DFT results

## AlGa3P2As2 (Cm), at 1 GPa
DFT-r2SCAN results
lattice constant a: 12.99 Å
lattice constant b: 3.918 Å
lattice constant c: 6.781 Å
density: 4.375 g/cm³
mean distance to the nearest neighbour: 2.377 Å
shortest distance from Al to its first shell of neighbours: 2.380 Å

## C2H7NS (Cc)
r2SCAN+rVV10 results
lattice constant a: 5.182 Å
lattice constant b: 9.145 Å
lattice constant c: 8.779 Å
density: 1.250 g/cm³
mean distance to the nearest neighbour: 1.144 Å
β of the conventional cell: 99.74 °
lab value: a = 5.187, b = 9.311, c = 8.847 Å (193 K, X-ray diffraction, on the paper's own axes)

## manganous oxide (Cm, no. 8), at 2 GPa
DFT-r2SCAN results
lattice constant a: 5.560 Å
lattice constant b: 3.374 Å
lattice constant c: 8.356 Å
density: 4.652 g/cm³
mean distance to the nearest neighbour: 2.018 Å
shortest distance from O to its first shell of neighbours: 2.014 Å
lab value: MnO (Fm-3m) at ambient pressure: density 5.37 g/cm³ (296 K)

## FeBiO<sub>4</sub> (I4<sub>1</sub>/a, no. 88), at 1.5 GPa
DFT-r2SCAN results
lattice constant a: 5.085 Å
lattice constant c: 11.20 Å
density: 7.540 g/cm³
mean distance to the nearest neighbour: 1.837 Å
shortest distance from Fe to its first shell of neighbours: 1.753 Å
longest distance from Fe to its first shell of neighbours: 1.753 Å

## As<sub>2</sub>SSe<sub>2</sub> (R-3m, no. 166), at 8 GPa
r2SCAN+D3(BJ) results
lattice constant a: 3.614 Å
lattice constant c: 25.64 Å
density: 5.836 g/cm³
mean distance to the nearest neighbour: 2.566 Å
shortest distance from As to its first shell of neighbours: 2.553 Å
longest distance from As to its first shell of neighbours: 2.617 Å

## SnS2 (R-3m)
r2SCAN+D3(BJ) results
lattice constant a: 3.659 Å
lattice constant c: 53.52 Å
density: 4.404 g/cm³
mean distance to the nearest neighbour: 2.569 Å
shortest distance from S to its first shell of neighbours: 2.569 Å
longest distance from S to its first shell of neighbours: 2.569 Å
lab value: a = 3.64, c = 53 Å (rhombohedral R-3m); SnS2 (P-3m1): density 4.5 g/cm³ (288 to 298 K)

## ZrAl3-type Pd3In (I4/mmm), +0.5% uniaxial strain along [001]
DFT-r2SCAN results
lattice constant a: 4.080 Å
lattice constant c: 15.44 Å
density: 11.22 g/cm³
mean distance to the nearest neighbour: 2.802 Å
shortest distance from In to its first shell of neighbours: 2.807 Å
longest distance from In to its first shell of neighbours: 2.885 Å

## Mo2S2SeTe (P3m1), -2% biaxial strain in the (0001) plane
r2SCAN+D3(BJ) results
lattice constant a: 3.223 Å
lattice constant c: 12.98 Å
density: 6.576 g/cm³
mean distance to the nearest neighbour: 2.468 Å
shortest distance from Te to its first shell of neighbours: 2.695 Å
longest distance from Te to its first shell of neighbours: 2.695 Å